Computed values

Within PBE, HfZr₅N₆ (space group C2/m, monoclinic) is found to have a density of states within about 0.4 eV of the Fermi level of 0.331 states/eV per atom. the ordered W₀.₈Mo₀.₂(0001) surface (space group R3̄m, rhombohedral) (t_film = 13.6 Å) was studied in r²SCAN, where its surface energy equals 3.8 J/m². Ni₂B (dinickel boride) (space group I4/mcm, tetragonal) was studied in LDA (remark: doubtful: it includes the strain energy of another functional's geometry), where its formation energy equals -0.3 eV per atom. Measurements on Ni2B (I4/mcm) find a formation enthalpy of -63.8 kJ/mol (tetragonal, 298 K). O at the N position (ON) (site 4 of 4) in Ga₂AlN₂P (space group P3m1, trigonal) (site fraction 1/12) was studied in PBE, where its substitution energy equals -1.1 eV. Within LDA, the (100) surface of WMoSi4 (space group C2/m) (7.8 Å film) is found to have a density of states within about 0.2 eV of the Fermi level of 0.508 states/eV per atom. Hg at the Ga position (HgGa) in GaAl₂N₃ (space group Cmc2₁, orthorhombic) (site fraction 1/4) was studied in PBE, where its lattice constant a equals 3.169 Å, its lattice constant b equals 16.74 Å, its lattice constant c equals 5.156 Å, its mean distance from the doped site to its 4 nearest neighbours equals 2.218 Å and its change in volume per atom equals 3.612 %. Within PBEsol, a neutral Ni monovacancy (VNi) in hexagonal nickel monoantimonide (48-atom host supercell, Sb-rich regime) (remark: doubtful: it includes the strain energy of another functional's geometry) is found to have a formation energy of 0.3 eV. Neutral H at an interstitial site (Hᵢ) in Al₆As₄SbP (space group C222, orthorhombic) (24-atom supercell) was studied in MS2, where its calculated widest gap near the Fermi level equals 1.604 eV and its calculated gap between filled and empty levels equals 0.000 eV. ordered Sn₀.₅Ge₀.₅S₀.₇₅Te₀.₂₅ (space group Pm, monoclinic) was studied in rev-vdW-DF2, where its lattice constant a equals 4.649 Å, its lattice constant b equals 3.937 Å, its lattice constant c equals 10.88 Å, its density equals 5.058 g/cm³, its mean distance to the nearest neighbour equals 2.577 Å and its β of the conventional cell equals 90.95 °. Within PBEsol, the L11 NiCu(112̄0) surface (space group R3̄m, rhombohedral) (t_film = 7.4 Å) is found to have a mean distance to the nearest neighbour of 2.398 Å, a distance between the film's outermost nuclei of 6.149 Å and a shortest distance between two atoms of 2.345 Å. Neutral Pt on the Sn site (PtSn) in Sn₂PtS₄Se₂ (space group P3̄m1, trigonal) (36-atom supercell) was studied in HSE06@PBE, where its calculated widest gap near the Fermi level equals 0.988 eV and its calculated gap between filled and empty levels equals 0.988 eV. Within PBE, the (11-20) surface of GaAl3N3P (space group P3m1) (4.9 Å film) is found to have an electron affinity of 3.7 eV. The (10-10) surface of Zr2NbC2N (space group P-3m1) (5.6 Å film) was studied in AM05, where its work function equals 3.4 eV. Within r²SCAN, B19 TiPt (space group Pmma, orthorhombic) is found to have a lattice constant a of 4.606 Å, a lattice constant b of 2.764 Å and a lattice constant c of 4.855 Å. When it is measured, a = 4.592, b = 2.761, c = 4.838 Å (powder, on the paper's own axes). Within PBEsol, RhWO₂S₂ (space group Cmmm, orthorhombic) is found to have a formation energy of -0.9 eV per atom. FeSi-type osmium monosilicide (space group P2₁3, cubic) was studied in HSE06, where its calculated smallest direct gap equals 1.209 eV. When OsSi (P213) is measured, the band gap is 0.34 eV (cubic FeSi type, 300 K). Sc at the Al position (ScAl) in wurtzite aluminium nitride (site fraction 1/18) was studied in r2SCAN+rVV10 (remark: doubtful: it includes the strain energy of another functional's geometry), where its substitution energy equals 0.2 eV. Pb at the Al position (PbAl) in YAl₂ (yttrium dialuminide) (space group Fd3̄m, cubic) (site fraction 1/16) was studied in PBE, where its substitution energy equals 0.9 eV. Neutral Li at an interstitial site (Liᵢ) in alpha-germanium(IV) nitride (28-atom supercell) was studied in PBE, where its largest shift of a host atom equals 0.214 Å. Cu₆TeS₂Se₃ (space group P3m1, trigonal) was studied in PBEsol (remark: doubtful: the cell and its end members may not have kept one structure), where its energy of mixing from Cu2SSe and Cu2TeSe in the P3m1 structure equals 16.50 meV/atom. Within PBE+D3, S at the N position (SN) in In₂NAs (space group P3m1, trigonal) (site fraction 1/9) is found to have a density of states within about 0.4 eV of the Fermi level of 0.161 states/eV per atom. the Mo₂As₂O(0001) surface (space group R3̄m, rhombohedral) (t_film = 18.9 Å) was studied in PBEsol, where its surface energy equals 0.7 J/m². A freestanding sheet of B₄N₃P (space group R3̄m, rhombohedral) (5-layer stack) was studied in r2SCAN+D3(BJ), where its mean distance to the nearest neighbour equals 1.509 Å, its height between the outermost atoms equals 16.80 Å and its mean spacing of the layers equals 3.899 Å. Within HSE06, a freestanding sheet of WSeTe (space group P6₃mc, hexagonal) (1-layer) is found to have a calculated band gap of 1.9 eV. Within PET-MAD-S 1.6+D3(BJ) (machine-learned potential), a sheet of MoSeTe (space group C2/m) (1 layer) is found to have a cleavage energy of 0.4 J/m². Within MACE-MPA-0+D3(BJ) (machine-learned potential), Ga at the Al position (GaAl) in MnFe₂Al (space group Immm, orthorhombic) (biaxial ε_∥ = +0.75% in (100) ({110} in cubic indices), 1/8 substitution) is found to have a substitution energy of 0.6 eV. A (010) slab of TiAl₂ (thickness ≈ 12 Å, Ir substituted for the outermost Al) was studied in PBEsol, where its mean distance to the nearest neighbour equals 2.668 Å, its height between the outermost atoms equals 10.20 Å and its distance from a replaced site to the nearest atom of the rest of the film equals 2.559 Å. Within HSE03, the (010) surface of AlH3 (space group Pnnm) (3.7 Å film) is found to have a calculated band gap of 4.1 eV. Experimentally, bulk AlH3 (R-3c) has an optical gap of 3.72 eV (powder, UV-vis diffuse reflectance absorption edge). LaTaO₄ (lanthanum orthotantalate) (space group P2/c, monoclinic) was studied in LDA, where its volume equals 13 Å³ per atom. In experiments on LaTaO4 (Cmc21), the volume is 13.63 Å³/atom (diffraction). Neutral H at an interstitial site (Hᵢ) in cubic yttrium(III) oxide (40-atom supercell) was studied in PBEsol, where its net spin moment of the cell equals 1 μB and its largest spin moment on one atom equals 0.142 μB. Na substituting for Cu in CuFe2O4 (space group I41/amd) (1 in 4) was studied in PW91, where its density of states within about 0.4 eV of the Fermi level equals 0.745 states/eV per atom, its spin polarisation near the Fermi level equals -92.24 %, its net spin moment of the cell equals 12 μB and its largest spin moment on one atom equals 1.393 μB. Within LDA, SnSi₁₁ (space group C2, monoclinic) (remark: doubtful: it relaxed to a cell whose proportions differ from the given one's by over 8%) is found to have a hole mass (harmonic mean over directions) of 0.211 m_e.